Simulation summary

crystal & symmetry & case & expt. & theory & remark & result \\
\hline
MgBeSn2P2As2 & P1 & +2% biaxial strain in the (001) plane & - & r²SCAN & - & E_strained − E_unstrained 5.530 meV per atom; direction-averaged in-plane stress σip (positive for tension) 1.834 GPa \\
B11 TiAg & No. 129 & +1.6% [110] uniaxial strain & - & GGA-PBEsol & - & lowest zone-centre optic mode frequency (negative when imaginary) 94.84 cm-1 \\
rhombohedral ReB2 & No. 166 & - & ReB2 (P63/mmc): volume = 9.08 Å³/atom (diffraction) & r²SCAN & - & mean atomic volume 9 Å³/atom \\
tetragonal TiGa2Al3 & No. 115 & - & - & GGA-PBEsol & - & lowest zone-centre optic mode frequency (negative when imaginary) 91.48 cm-1 \\
trigonal RuSF & No. 156 & - & - & HSE & doubtful & calculated electronic band gap 0.3 eV \\
monoclinic Li2TeIBr5 & No. 8 & - & - & HSE06+D3 & - & calculated electronic band gap 2.8 eV \\
Si2GeSn & P3m1 & at 1.5 GPa & - & LDA (VWN) & - & average DOS within approximately ±0.2 eV of the Fermi level 0.141 states/eV per atom \\
CsCl-type CoSi & - & -0.5% [001] uniaxial strain & - & PET-OMat-S (machine-learned potential) & - & mean atomic volume 11 Å³/atom \\
monoclinic FePtNi10 & No. 12 & ε = -2.4% along [010], all other strain components zero & - & HISS & - & net magnetization 1.0 μB per atom \\
tetragonal ZnSnP2 & No. 115 & +1% isotropic strain within the (001) plane & unstrained ZnSnP2 (I-42d): band gap = 1.45 eV (298 K) & HSE & - & calculated electronic band gap 1.3 eV \\
tetragonal AgReO4 & No. 82 & - & - & GGA-PBEsol & doubtful & directional harmonic mean hole mass ⟨1/mh*⟩⁻¹ 5.177 mₑ \\
half-Heusler TiIrSb & - & - & - & MGGAC & - & electron effective mass m* 0.68 mₑ \\
tetragonal Ta3Mg & No. 123 & with the lattice vectors of Ta3In & - & HISS & - & average DOS within approximately ±0.2 eV of the Fermi level 0.612 states/eV per atom; Fermi-surface average of vF 4.383 10⁵ m/s \\
tetragonal CaZnSi2N4 & No. 82 & - & - & RPA@r²SCAN & - & ΔEf -1.1 eV atom⁻¹ \\
orthorhombic HfZr2Au3Ag3Zn3 & No. 44 & - & - & PET-OMat-S (machine-learned potential) & - & mean atomic volume 18 Å³/atom \\
rhombohedral TaSe2 & No. 166 & +3.38% [1-100]/[11-20] shear strain & - & LDA & - & average DOS within approximately ±0.2 eV of the Fermi level 0.569 states/eV per atom; Fermi-surface average of vF 4.803 10⁵ m/s \\
triclinic K6B2Sb2AsP & No. 1 & - & - & PBEsol+D3(BJ) & doubtful: it includes the strain energy of another functional's geometry & ΔEf -0.2 eV atom⁻¹ \\
trigonal In3GaAl2P6 & No. 156 & - & - & GGA-PBEsol & - & ΔEf -0.3 eV atom⁻¹ \\
tetragonal Li2InGaS4 & No. 82 & - & - & GGA-PBEsol & - & θD from elastic constants 290.2 K \\
cubic NaLaAuBi & No. 216 & - & - & MGGAC & - & calculated minimum vertical band gap 0.533 eV \\
cubic Ni2GaAl & No. 225 & - & - & LDA (VWN) & - & average DOS within approximately ±0.2 eV of the Fermi level 0.417 states/eV per atom; Fermi-surface average of vF 7.289 10⁵ m/s \\
orthorhombic Ge3Si & No. 51 & - & - & Tersoff (force field) & - & lowest zone-centre optic mode frequency (negative when imaginary) 101.4 cm-1 \\
tetragonal HfPbSi2O8 & No. 119 & - & - & LDA & - & mean atomic volume 11 Å³/atom \\
orthorhombic Zn5S2Te3 & No. 44 & - & - & PET-MAD-S 1.6 (machine-learned potential) & - & bulk elastic modulus 55 GPa \\